tetragonal Ti₂NbC₂N in I4mm, tetragonal / HSE06 / theoretical Eg 0.0 eV
rhombohedral AcGaF₆ in R-3m, rhombohedral / HISS / theoretical lowest direct bandgap 9.832 eV
tetragonal Cs₅Hg₁₉ in I4/m, tetragonal / r2SCAN / unit-cell parameter a 12.05 angstrom / cell length c 11.08 angstrom; vs measured: a = 11.803, c = 10.814 Å
hexagonal Zr₆AlAs₂(10-10) in P-62m, hexagonal, 19.0 Å thick / HISS (remark: doubtful: it includes the strain energy of another functional's geometry) / γ_surf 1.8 J m⁻²
tetragonal YZnNiGe₂ in I-4m2, tetragonal, Zr_Y, 1/5 substitution / HSE06 / substitution energy E_sub 1.1 eV
cubic Cr₂₃C₆ in Fm-3m, cubic, Cl_C, 1/6 substitution / PBEsol / substitution energy E_sub 3.0 eV
hexagonal UAu₂(10-10) in P6/mmm, hexagonal, 16.6 Å thick / GAM (remark: not the ground state; doubtful: it includes the strain energy of another functional's geometry) / γ_surf 0.8 J m⁻²
Cs2Hg3Ge2S8 in P-1 / HSE06 / theoretical largest energy gap near the Fermi level 2.968 eV / theoretical occupied-unoccupied gap 2.968 eV
CaMg3Al8 in P3m1, Ga substituting for Al (site 4 of 4), 1 in 24 / LDA (remark: doubtful: it includes the strain energy of another functional's geometry) / substitution energy E_sub -0.2 eV
orthorhombic Ti₃AuAl₂ in Cmmm, orthorhombic / SCAN+rVV10 / N(E) within ~0.2 eV of EF 0.907 states/eV per atom
Co2Pt in I41/amd, (001) surface, 5.5 Å film / PET-OMat-S (machine-learned potential) / γ_surf 2.0 J m⁻²
In6P2AsSb3 in Pmm2, neutral P vacancy (site 1 of 2), 24-atom cell, from the pure elements / r2SCAN / formation enthalpy 2.2 eV